When Cs2LiBiCl6 (space group Fm-3m) is calculated with hybrid DFT (HSE06), the volume is 30 Å³/atom. When lanthanum bismuth indium oxide (LaBiIn2O6) (space group Pmn2_1, #31) (+0.5% biaxial strain in the (010) plane) is calculated with PET-OMAD-S (machine-learned potential), the volume is 14 Å³/atom. When Nb4Ge4BiSb3 (space group I4mm, #107) is calculated with DFT (r2SCAN), the density is 8.812 g/cm³, the mean distance to the nearest neighbour is 2.765 Å, the lattice constant a is 5.304 Å, the lattice constant c is 16.56 Å and the mean distance from the Ge site to its 8 nearest neighbours is 2.701 Å. We ran DFT (r2SCAN) on zirconium titanium germanide (Zr2TiGe6) (space group C222, #21) and found that its density is 7.069 g/cm³, its mean distance to the nearest neighbour is 2.719 Å, its lattice constant a is 5.071 Å, its lattice constant b is 8.840 Å, its lattice constant c is 6.981 Å and its mean distance from the Ti site to its 10 nearest neighbours is 2.845 Å. We ran GFN1-xTB (tight binding) on Bi4Sb2Te9 (space group Cm) and found that its volume is 30 Å³/atom. We ran Stillinger-Weber (force field) on Cd5Zn2Se3Te4 (space group R3m, #160) (+3.38% shear strain between [1-100] and [11-20]) and found that its energy relative to the unstrained cell is 2.631 meV/atom and its shear stress is 0.840 GPa. When FeCoIn intermetallic (space group P3m1, #156) is calculated with WC, the density of states within about 0.2 eV of the Fermi level is 0.922 states/eV per atom, the spin polarisation near the Fermi level is -45.97 % and the largest spin moment on one atom is 2.657 μB. We ran HSE06+D3 on Al2H2FBr3 (space group P3m1, #156) and found that its calculated smallest direct gap is 3.631 eV. When CoNi3Si4 (space group Pmc21) is calculated with DFT (PBEsol), the density of states within about 0.4 eV of the Fermi level is 0.285 states/eV per atom. When lithium niobate-type zinc metagermanate (at 3 GPa) is calculated with TPSSh, the calculated band gap is 3.1 eV. In the lab, HgSe (F-43m) shows a bulk modulus of 48.3 GPa. We ran PET-MAD-S 1.6 (machine-learned potential) on mercury selenide (space group R3m, #160) and found that its bulk modulus is 46 GPa. We ran DFT (PBEsol) on BaMn2As2O (space group P4/mmm) (spins parallel) and found that its lattice constant a is 4.028 Å, its density is 6.518 g/cm³ and its mean distance to the nearest neighbour is 2.399 Å. We ran HSE06+D3(BJ) on C16H14IN3S2 (space group P1, #1) (at 3 GPa) and found that its calculated band gap is 3.3 eV. When FeRhCo2 intermetallic (space group P4/mmm, #123) is calculated with PET-OMat-S (machine-learned potential), the volume is 12 Å³/atom. We ran hybrid DFT (HSE06) on Sc4CoRh5Sn4 intermetallic (space group Pm, #6) and found that its calculated band gap is 0.0 eV. We ran HSE06+D3(BJ) on indium selenide (In2Se5) (space group Cc, #9) (-3% uniaxial strain along [100]) and found that its calculated band gap is 2.0 eV. When InAl7N2P6 (space group Pmm2, #25) (-1.2% uniaxial strain along [010]) is calculated with PET-OMAD-S (machine-learned potential), the volume is 18 Å³/atom. We ran SevenNet-l3i5 (machine-learned potential) on tin titanium selenide (SnTiSe4) (space group P-42c, #112) and found that its bulk modulus is 14 GPa. We ran DFT (PBEsol) on hafnium aluminum fluoride (HfAl2F8) (space group C2/m, #12) (on the lattice of HfGa2F8) and found that its mean distance from the Al site to its 5 nearest neighbours is 1.975 Å. We ran SCAN on molybdenum cobalt nickel silicide (MoCoNi2Si5) (space group Imm2, #44) and found that its density of states within about 0.2 eV of the Fermi level is 0.494 states/eV per atom. When tantalum gallium carbide (Ta3GaC2) (space group P6_3/mmc, #194) is calculated with revTPSS (remark: doubtful: it includes the strain energy of another functional's geometry), the formation energy is -0.7 eV/atom. When Li5IrO4 (space group C2/m) is calculated with DFT (LDA), the calculated band gap is 0.0 eV. We ran PET-OMAD-S (machine-learned potential) on La2Pt2CuAuZn4 (space group P-4m2, #115) (+1.5% uniaxial strain along [110]) and found that its energy relative to the unstrained cell is 0.488 meV/atom and its uniaxial stress, positive in tension is 0.530 GPa. When Sr2PtO2F2 (space group I4/mmm) is calculated with OFR2, the calculated band gap is 0.0 eV. In the lab, C2HgN2O2 (Cmce) shows an optical gap of 4.4 eV (optical measurement). When C2HgN2O2 (space group Cmce, #64) is calculated with B1WC, the calculated band gap is 4.9 eV. We ran MACE-MPA-0 (machine-learned potential) on lanthanum indium telluride (La2InTe) (space group P2/m, #10) (remark: doubtful) and found that its volume is 35 Å³/atom. We ran vdW-DF3-opt2 on Au8Zn2In intermetallic (space group C2/m, #12) (remark: doubtful: it includes the strain energy of another functional's geometry) and found that its formation energy is -0.1 eV/atom. We ran hybrid DFT (HSE06) on Al7N2P2As3 (space group Cm, #8) and found that its calculated smallest direct gap is 1.589 eV and its hole mass (harmonic mean over directions) is 0.398 m_e. When Mg4Pt2PdAu intermetallic (space group R-3m, #166) is calculated with hybrid DFT (HSE06), the calculated band gap is 0.0 eV. As measured, MgGeO3 (Pbca) has an optical gap of 5.68 eV (polycrystal, 295 K, diffuse reflectance). We ran DFT (r2SCAN) on magnesium metagermanate (space group R32, #155) and found that its calculated smallest direct gap is 3.953 eV. We ran hybrid DFT (HSE06) on CaPdNi (space group Imma) and found that its calculated band gap is 0.0 eV. When Cu2CdTiTe4 (space group I-42m) is calculated with AM05, the volume is 29 Å³/atom.